Calculated properties

* B20 cobalt monosilicide: PBEsol (remark: without LO-TO splitting) highest phonon wavenumber at q = 0 (without LO–TO splitting) 440 cm⁻¹; vs experiment: highest zone-centre phonon 423.4 cm⁻¹ (B20 cubic, single crystal, 40 K, inelastic neutron scattering)
* rhombohedral ZnGeCl6 (space group R-3, #148): WC me* 0.52 m_e
* orthorhombic EuPdGa3 (space group Cmcm, #63): PBE+U net magnetization 0.0 μB/atom
* Sn3N4 (space group I-43d): PBEsol me* 0.10 m_e
* monoclinic CoPdTe4 (space group P2/m, #10), (001) in-plane biaxial strain of -0.8%: LDA cell volume per atom 22 Å³/atom
* Cu2P2O7 (space group C2), on the lattice of Cu2V2O7: vdW-DF (remark: doubtful: it relaxed to a cell whose proportions differ from the given one's by over 8%) theoretical minimum direct band gap 0.267 eV
* monoclinic ordered NbAs0.25P0.75 (space group C2, #5), uniaxial ε_[010] = +2.4%, ε⊥ = 0: PBE (remark: doubtful) average DOS within approximately ±0.2 eV of the Fermi level 0.151 states/eV per atom
* trigonal ZrMoS4 (space group P3m1, #156): rev-vdW-DF2 E_f -1.1 eV/atom
* GeSi3 (space group P3m1), +2.4% biaxial strain in the (0001) plane, other dimensions held: PBE lowest q = 0 optical phonon frequency ν_opt (minus sign if imaginary) 88.89 cm⁻¹
* wurtzite cadmium telluride, -3% biaxial strain in (0001), no Poisson relaxation: PBE me* 0.07 m_e; vs experiment: unstrained CdTe (F-43m): electron mass 0.111 m_e
* trigonal ordered Mg0.5Zn0.5O (space group P3m1, #156): PBE E_f -2.1 eV/atom
* rhombohedral BiGaS3 (space group R3c, #161), at the lattice parameters of BiInS3: PBEsol theoretical band gap Eg 0.7 eV
* rocksalt strontium sulfide (space group Fm-3m, #225), under uniaxial strain of +3% in the [001] direction: PET-MAD-S 1.6 (machine-learned potential) lowest q = 0 optical phonon frequency ν_opt (minus sign if imaginary) 147.4 cm⁻¹
* GeBiSbS4, 2D form: AM05 theoretical band gap Eg 0.0 eV
* CoPd (space group P-6m2), +2.4% uniaxial strain along [11-20]: PBEsol unit-cell edge length a 2.649 Å, unit-cell edge length c 4.165 Å, ρ 10.67 g/cm³, mean nearest-neighbor separation 2.590 Å, shortest Pd nearest-neighbour distance 2.590 Å, largest Pd–ligand distance in the first coordination shell 2.716 Å
* monoclinic GeSi2 (space group C2/c, #15), (001) in-plane biaxial strain of -3.6%: PBE half-trace of the in-plane stress tensor (compression negative) -8.137 GPa
* B2NP (space group Amm2), at 3 GPa: r²SCAN+D4 theoretical band gap Eg 0.9 eV
* trigonal ordered InTe0.5Se0.25S0.25 (space group P3m1, #156), (0001) in-plane biaxial strain of +4.5%: PET-MAD-S 1.6+D3(BJ) (machine-learned potential) E_strain 27.61 meV per atom, half-trace of the in-plane stress tensor (compression negative) 2.921 GPa
* Na (space group P63/mmc): RPBE average DOS within approximately ±0.2 eV of the Fermi level 0.471 states/eV per atom, mean carrier speed at the Fermi energy 10.52 10⁵ m/s, direction-averaged Drude plasma frequency 5.978 eV, Drude ħω_p (ab-plane component) 5.978 eV, free-carrier plasma energy in the c direction 5.978 eV, directionally averaged resistivity–mean free path product 14.10 10⁻¹⁶ Ω m²; vs experiment: Na (Im-3m): plasma energy 5.91 eV (from optical plasma edge, core polarisation neglected), plasma energy 5.7 eV (by fitting optical data)
* germanium selenide (GeSe), 2D form, uniaxial strain of -1.6% in the sheet plane, transverse to the shortest primitive vector: HSE06@PBE theoretical minimum direct band gap 3.108 eV
* trigonal potassium diiodoargentate (KAgI2) (space group P-3m1, #164): LDA me* 0.22 m_e
* orthorhombic Ag2HOI (space group Pnma, #62): B3LYP theoretical minimum direct band gap 3.119 eV
* orthorhombic Ta2WMo2 (space group Fmmm, #69), under uniaxial strain of +1.6% in the [001] direction: EAM (force field) cell volume per atom 17 Å³/atom
* monoclinic Zn3S2Se (space group Cm, #8), under uniaxial strain of -2.4% in the [100] direction: PBEsol theoretical minimum direct band gap 1.729 eV